Q: What does r2SCAN give for Mg3HgSSe3 (No. 6)?
A: The energy of formation is -1.18 eV/atom.

Task: estimate the r2SCAN result for Ru6Al4SiGe (C2/m) (-0.5% uniaxial strain along [100]).
Answer: density of states within about 0.4 eV of the Fermi level 0.538 states/eV per atom, energy relative to the unstrained cell 0.355 meV/atom and uniaxial stress, positive in tension -1.652 GPa

Task: estimate the HSE06 result for MgHg2S3 (No. 9).
Answer: median energy of the optical transitions 6.415 eV

Q: What does AM05 give for CsCl-type AgLi (No. 221)?
A: The volume is 15.1 Å³/atom.
In experiments on it, the volume is 15.90 Å³/atom (diffraction).

Task: estimate the PBEsol+DMFT result for Gd2Cu2S5 (P42/m).
Answer: largest lasting moment of a d shell in the paramagnet 0.036 μB, largest instantaneous moment of a d shell 0.471 μB and mass enhancement of the quasiparticles 1.018

Q: What does PBEsol give for V7Co (No. 139)?
A: The volume is 12.4 Å³/atom.

Q: What does PBEsol0 give for palmierite-type Ba3Nb2O8?
A: The calculated band gap is 6.73 eV.

Q: What does r2SCAN give for Sc2Cu2Ga (No. 127) (+2.4% uniaxial strain parallel to [110])?
A: The uniaxial stress, positive in tension is 2.422 GPa.

Q: What does PBEsol give for CuH (P63mc) (+2.4% biaxial strain in the (0001) plane)?
A: The calculated band gap is 0.39 eV.

Q: What does MEAM (force field) give for Co7Al (No. 225)?
A: The bulk modulus is 204 GPa.

Q: What does rev-vdW-DF2 give for Sn5S4Se6 (C2/m)?
A: The energy of formation is -0.40 eV/atom.

Task: estimate the PBEsol result for ScMn3Cu12 (No. 123) (remark: not the ground state).
Answer: energy of formation 0.12 eV/atom

Task: estimate the M06-SX result for AlInB8P6Sb4 (No. 6).
Answer: calculated band gap 0.79 eV

Q: What does r2SCAN give for Pd3Ni3GeSi5 (No. 99) (-3.6% uniaxial strain parallel to [110])?
A: The mean transverse strain is 0.865 %.

Task: estimate the OFR2 result for MgCrBr6 (No. 148).
Answer: net moment 0.25 μB/atom

Q: What does HSE12s give for Ag4Fe2Sn2Se7S (Pm) (at 4 GPa)?
A: The net moment is 0.00 μB/atom.